r2SCAN meta-GGA run on Nb₂Cr₂C₃(0001) slab (R3̄m, No. 166) finished: surface energy σ = 1.53 J/m2
r2SCAN meta-GGA run on Ca₃ErPd₄ (Im3̄m, No. 229) finished: volume per atom = 21.1 Å³/atom
r2SCAN meta-GGA run on VPt₃ (Pm3̄m, No. 221) finished: maximum local magnetic moment = 1.69 Bohr magnetons, volume magnetization μ_0M = 0.27 T, absolute DOS spin polarization at E_F = 62 %, energy of the lowest non-ferromagnetic order relative to the ferromagnetic state = 41 meV per magnetic atom [measured: saturation moment per atom = 0.025 μB (4.2 K, high-field magnetization to 150 kOe); VPt3 (phase not stated): ordered moment = 1 μB (for V, 1.7 K, atomically ordered)]
r2SCAN with the gap of HSE06, with independent particles run on ilmenite-type MnSnO3 (R-3) finished: k (film, λ = 248 nm) = 0.30, film refractive index at 248 nm = 2.23
r2SCAN meta-GGA run on ThSe (P4/nmm) finished: net spin moment = 0.00 μ_B/atom
r2SCAN meta-GGA run on Hf₃PtN(120) slab (Pnma, No. 62) finished: surface energy σ = 2.28 J/m2
r2SCAN+U run on TbNi(SO₄)(OH)₃ (Pnma, No. 62) finished: G-modulus = 43 GPa, Young's modulus = 110 GPa
r2SCAN+rVV10 run on TaNbB (Cmcm, No. 63) finished: ΔH_f = -0.58 eV atom⁻¹
r2SCAN meta-GGA run on KAgSn₃(100) slab (I4mm, No. 107) finished: surface energy σ = 0.42 J/m2
r2SCAN meta-GGA run on Na2CN2 (I4/mmm) finished: ρ_calc = 1.66 g/cc, decomposition energy ΔE_d (compound minus competing phases) = 35 meV/atom, cohesive energy (E_coh) = 4.41 eV atom⁻¹
r2SCAN+rVV10 run on Ca₂Ir₂Si (C2/c, No. 15) finished: volume per atom = 20.0 Å³/atom [measured: volume = 20.21 Å³/atom (diffraction)]
r2SCAN meta-GGA run on AgGa3As2Se2 (P-4m2) finished: κ_lat along the a axis at 300 K from the phonon Boltzmann equation in r2SCAN = 3.09 W/(m K), lattice thermal cond. κ_latt ∥ b (T = 300 K, r2SCAN, Boltzmann eq.) = 3.09 W/(m K), r2SCAN BTE lattice thermal conductivity along c at 300 K = 0.95 W/(m K), Λ_50 at 300 K (phonon BTE, r2SCAN) = 13.3 nm, average lattice thermal conductivity κ_L at 300 K without isotope scattering (Boltzmann transport equation, r2SCAN) = 2.40 W/(m K), 4-phonon to total scattering rate ratio for heat-carrying modes (phonon BTE, r2SCAN, 300 K) = 21.6 %
r2SCAN meta-GGA run on zircon-type LuVO4 (I41/amd) finished: G-modulus = 58 GPa, Young's modulus = 155 GPa
Boltzmann equation in PET-OMat, on a structure that the potential relaxed and DFT didn't run on ZnGa2O4 (Fd-3m), temperature: 300 finished: off-diagonal share of the lattice thermal conductivity at 300 K in an MLIP-based BTE calculation = 3.89 %, four-phonon scattering fraction for heat-carrying phonons at 300 K (BTE, MLIP) = 4.0 %, κ-weighted median phonon MFP (MLIP, BTE, 300 K) = 109.2 nm, lattice contribution to the a-axis thermal conductivity at 300 K (MLFF + BTE) = 18.43 W/(m K), lattice thermal conductivity along the b axis at 300 K from the Boltzmann transport equation with a machine-learning potential = 18.43 W/(m K), c-axis phonon thermal conductivity κ_ph at T = 300 K (Boltzmann transport equation, MLFF) = 18.43 W/(m K) [measured: thermal conductivity = 22.1 W/(m K) (single crystal, 295 K, laser flash diffusivity), thermal conductivity = 22.9 W/(m K) (single crystal, 295 K, 2-omega method)]
DFT (PBEsol) run on Ti₅CN₄ (R3̄m, No. 166) finished: electron-phonon resistivity at 300 K along the direction of highest conductivity = 15.86 micro-ohm cm, resistivity anisotropy ρ_max/ρ_min = 1.03, phonon-limited electrical resistivity at 77 K from the Ziman formula = 0.90 micro-ohm cm, phonon-limited TCR at 300 K = 0.463 % per K, Drude transport lifetime τ_tr at T = 300 K = 7.0 fs, plasma frequency (PBEsol) = 6.58 eV
r2SCAN meta-GGA run on CsPd₂O₃ (R3̄m, No. 166) finished: κ_lat along the a axis at 300 K from the phonon Boltzmann equation in r2SCAN = 8.65 W/(m K), lattice thermal cond. κ_latt ∥ b (T = 300 K, r2SCAN, Boltzmann eq.) = 8.65 W/(m K), r2SCAN BTE lattice thermal conductivity along c at 300 K = 1.87 W/(m K), Λ_50 at 300 K (phonon BTE, r2SCAN) = 17.8 nm, average lattice thermal conductivity κ_L at 300 K without isotope scattering (Boltzmann transport equation, r2SCAN) = 6.94 W/(m K), 4-phonon to total scattering rate ratio for heat-carrying modes (phonon BTE, r2SCAN, 300 K) = 7.1 %